Calculated properties

Formula & Symmetry & System & expt. & Method & Remark & Result \\
\hline
LiSrCuF₆ & P312 & uniaxial strain ∥ [11̄00]: +2.25% & - & GGA-PBEsol & - & largest local spin magnetic moment μ_spin 1.128 μ_B; energy relative to the unstrained structure 1.073 meV per atom; σ_uniaxial (tensile > 0) 1.164 GPa \\
orthorhombic copper germanate & - & ε_biax = -0.5% in the (001) plane & - & rVV10 & not the ground state & largest local spin magnetic moment μ_spin 0.645 μ_B; energy relative to the unstrained structure 0.318 meV per atom; mean in-plane stress σ_∥ (positive = tensile) -0.828 GPa \\
MnAl2Te4 & I-42m & +2.25% shear strain between [001] and [110] & - & mTASK & - & largest local spin magnetic moment μ_spin 4.591 μ_B \\
CsCuAlF₆ & C2 & - & - & PBEsol+D3 & - & largest local spin magnetic moment μ_spin 0.725 μ_B \\
CaReF6 & R-3 & +2% biaxial strain in the (11-20) plane, other dimensions held & - & LDA & - & largest local spin magnetic moment μ_spin 2.436 μ_B \\
CaCdVO₄ & Cm & - & - & GGA-PBEsol & - & largest local spin magnetic moment μ_spin 0.819 μ_B \\
Cd2MnI6 & P-31m & on the lattice of Ca2MnI6 & - & LDA & - & largest local spin magnetic moment μ_spin 4.300 μ_B \\
TiV₂MoO₆ & R3 & ε_biax = -1.2% in the (112̄0) plane & - & MS-B86bl & doubtful & largest local spin magnetic moment μ_spin 2.047 μ_B \\
TaCoSn & F4̄3m & in the VCoSn lattice & - & TASK & - & largest local spin magnetic moment μ_spin 0.002 μ_B \\
CaNi4O8 & R-3m & -1% uniaxial strain along [0001] & - & HSE & - & largest local spin magnetic moment μ_spin 1.732 μ_B; energy relative to the unstrained structure 0.495 meV per atom; σ_uniaxial (tensile > 0) -1.333 GPa \\
HfVSi₂O₇ & C2 & external pressure of 4.5 GPa & - & SCAN & - & largest local spin magnetic moment μ_spin 2.633 μ_B \\
FeCuC5N6O & I4mm & -2.4% biaxial strain in the (001) plane & - & WC & - & largest local spin magnetic moment μ_spin 0.621 μ_B \\
InFeF₆ & P1̄ & - & - & HSE & - & largest local spin magnetic moment μ_spin 4.290 μ_B \\
ZrVI6 & P-31m & - & - & HSE06+D3(BJ) & not the ground state & largest local spin magnetic moment μ_spin 2.585 μ_B \\
Ni2GeO4 & Fd-3m & +1% biaxial strain in the (001) plane & unstrained Ni2GeO4 (spinel, Fd-3m): ordered moment = 2.2 μB (for Ni, neutron diffraction) & optB86b-vdW & - & largest local spin magnetic moment μ_spin 1.552 μ_B \\
CrCdAlF₆ & P312 & in the CrCdInF₆ lattice & - & DD-RSH-CAM & - & largest local spin magnetic moment μ_spin 2.931 μ_B \\
magnetite (ferrosoferric oxide) & Fd3̄m & external pressure of 20 GPa & Fe3O4 (Fd-3m) at ambient pressure: ordered moment = 3.82 μB (for Fe, A site, polarized neutron diffraction) & PBEsol+SOC & doubtful: the run may have ended in a false, metastable or unconverged electronic or spin state & largest local spin magnetic moment μ_spin 3.234 μ_B \\
MgV₂Te₄ & C2/m & - & - & SOGGA & - & largest local spin magnetic moment μ_spin 1.925 μ_B \\
BaCoSiO₆ & P312 & in the BaIrSiO₆ lattice & - & HSE12s & doubtful: the run may have ended in a false, metastable or unconverged electronic or spin state & largest local spin magnetic moment μ_spin 2.405 μ_B \\
CaMnF₆ & R3̄ & (0001) in-plane biaxial strain of +1.5%, no out-of-plane cell relaxation & - & r²SCAN & doubtful: it relaxed to a cell whose proportions differ from the given one's by over 8% & largest local spin magnetic moment μ_spin 2.569 μ_B; energy relative to the unstrained structure 0.448 meV per atom; mean in-plane stress σ_∥ (positive = tensile) 0.320 GPa \\
OsHCl₆ & C2/m & external pressure of 2 GPa & - & r2SCAN+rVV10 & - & largest local spin magnetic moment μ_spin 1.598 μ_B \\
nickel monoxide & Cmcm & - & NiO (Fm-3m): ordered moment = 2.2 μB (for Ni, 300 K, magnetic X-ray scattering) & LDA & - & largest local spin magnetic moment μ_spin 1.182 μ_B \\
CrF4 & P21/c & - & - & PBEsol+SOC & - & largest local spin magnetic moment μ_spin 1.909 μ_B; largest magnitude of the atomic orbital moment μ_L 0.050 μ_B \\
Ba2RuAlO6 & Fm-3m & +4.5% shear strain between [110] and [001] & - & HSE & not the ground state & largest local spin magnetic moment μ_spin 1.769 μ_B; energy relative to the unstrained structure 10.53 meV per atom; σ_shear 6.166 GPa \\
WVTe₄ & R3m & - & - & r2SCAN+rVV10 & - & largest local spin magnetic moment μ_spin 1.254 μ_B \\
Cs₂BaMnBr₆ & P3̄m1 & in the Cs₂SrMnBr₆ lattice & - & r2SCANh & - & largest local spin magnetic moment μ_spin 4.556 μ_B \\
MgMnC2O6 & R-3 & -1.5% biaxial strain in the (10-10) plane, other dimensions held & - & GGA-PBEsol & - & largest local spin magnetic moment μ_spin 4.306 μ_B; energy relative to the unstrained structure 3.568 meV per atom; mean in-plane stress σ_∥ (positive = tensile) -4.087 GPa \\
LiFeF6 & P312 & on the lattice of LiRuF6 & - & r²SCAN & doubtful: two programs disagree under PBEsol & largest local spin magnetic moment μ_spin 2.393 μ_B \\
MnV2S4 & P-1 & - & - & HSE12 & not the ground state & largest local spin magnetic moment μ_spin 3.885 μ_B \\
CsOsF6 & R-3m & - & - & rSCAN & - & largest local spin magnetic moment μ_spin 2.192 μ_B \\
Rb₂LiMoF₆ & Fm3̄m & in the K₂LiMoF₆ lattice & - & MS0 & - & largest local spin magnetic moment μ_spin 2.556 μ_B \\
ordered MnS₀.₇₅Se₀.₂₅ & Cm & - & - & r2SCAN+rVV10 & not the ground state & largest local spin magnetic moment μ_spin 4.484 μ_B \\